When BaPtAlIn (Cm) is calculated with optB88-vdW (remark: doubtful), the average DOS within approximately ±0.4 eV of the Fermi level is 0.608 states/eV per atom. When the hafnium nitride HfN (P6₃/mmc, #194) is calculated with r²SCAN, the average DOS within approximately ±0.4 eV of the Fermi level is 0.236 states/eV per atom, the isotropically averaged Drude plasma energy is 5.417 eV, the Drude plasma frequency for light polarized in the basal plane is 3.758 eV, the ħω_p,c is 7.732 eV, the direction-averaged ρλ is 12.86 10⁻¹⁶ Ω m² and the bulk resistivity × MFP, basal plane is 28.39 10⁻¹⁶ Ω m². Measurements on HfN (Fm-3m) find a plasma energy of 8.09 eV (film, 295 K, Drude-Lorentz fit to published optical spectra), a plasma energy of 7.3 eV (film, 295 K, Drude-Lorentz fit to published optical spectra) and a plasma energy of 8.01 eV (film, 295 K, Drude-Lorentz fit to published optical spectra). When ordered Sr₁.₇₅Ca₀.₂₅P (R3m, #160) is calculated with rVV10, the average DOS within approximately ±0.4 eV of the Fermi level is 0.560 states/eV per atom, the G_VRH is 8.65 GPa, the Hill Young's modulus EH is 22.31 GPa, the ω_max(Γ) of the simulation cell is 260.0 cm-1, the energy relative to the composition-weighted average of Sr₂P and Ca₂P in their R3̄m forms is 1.417 meV atom⁻¹ and the Hill-averaged Poisson ratio is 0.290. When the titanium niobium carbide TiNb₅C₃ (P31m, #157) is calculated with r2SCAN+SOC, the average DOS within approximately ±0.4 eV of the Fermi level is 0.535 states/eV per atom.